Within PBEsol, RhLaSi3 (I4mm) (using the LaRhGe3 cell parameters) is found to have a ⟨dNN⟩ of 2.585 Å and a Si-site bond distance averaged over the first neighbor shell of 2.546 Å. Within PET-MAD-S 1.6 (machine-learned potential), Tl3ClBr2 (P-6m2) is found to have a ΔEf of -1.11 eV per atom. Ge7Si (C2/m) (+1% biaxial strain in the (001) plane) was studied in LDA, where its volume per atom equals 21.8 A^3/atom. Within PBEsol, YMg4Ca (P-6m2) (biaxially strained by +1.6% in the (0001) plane) is found to have a volume per atom of 26.9 A^3/atom. Within LDA, SnCdO2 (P4/nmm) is found to have a theoretical Eg^dir of 1.288 eV. Within PBEsol, ordered In0.5Ga0.5AlO3 (R3) is found to have a theoretical Eg^dir of 3.333 eV. Ti2Zr3HfN6 (Amm2) (biaxially strained by +1.5% in the (001) plane) was studied in PBEsol, where its volume per atom equals 11.3 A^3/atom. Experimentally, unstrained Ti5Ge3 (P63/mcm) has a volume of 16.06 Å³/atom (diffraction). Ti5Ge3 (P63/mcm) (biaxially strained by -1% in the (0001) plane) was studied in PBEsol, where its volume per atom equals 15.4 A^3/atom. Cu3Ag3N2 (P-4m2) (under uniaxial strain of -0.75% in the [110] direction) was studied in PBE, where its theoretical Eg equals 0.48 eV. InAlTe3 (Cm) was studied in PBE, where its near-Fermi-level density of states (DOS, window half-width ≈ 0.2 eV) equals 0.278 states/eV per atom. Within LAK, CaMgNH (C2) is found to have a me* of 1.29 m_e. Experimentally, GaCuSeTe (I-42d) has a band gap of 1.5 eV (film, optical transmittance and reflectance). Within HSE06+D3(BJ)-ATM, GaCuSeTe (I212121) (biaxially strained by +2% in the (001) plane) is found to have a theoretical Eg of 1.22 eV. Within PBE+U, CoMgGeO4 (Pnma) is found to have a magnetic moment of 0.00 μ_B/atom. When AlGaO3 (alloy, R-3c) is measured, the band gap is 6.45 eV (film, XPS energy-loss onset). Within HSE06@PBE, AlGaO3 (Cm) is found to have a theoretical Eg^dir of 4.866 eV. CuNb (R-3m) was studied in SevenNet-l3i5 (machine-learned potential) (remark: without LO-TO splitting), where its highest-frequency Γ mode without LO–TO splitting equals 175 cm-1. Experiment gives GaN (P63mc) at ambient pressure a highest zone-centre phonon of 692 cm⁻¹ (300 K, inelastic x-ray scattering). Within GFN1-xTB (tight binding), wurtzite gallium(III) nitride (P63mc) (pressurized to 2.5 GPa) (remark: without LO-TO splitting) is found to have a highest-frequency Γ mode without LO–TO splitting of 478 cm-1.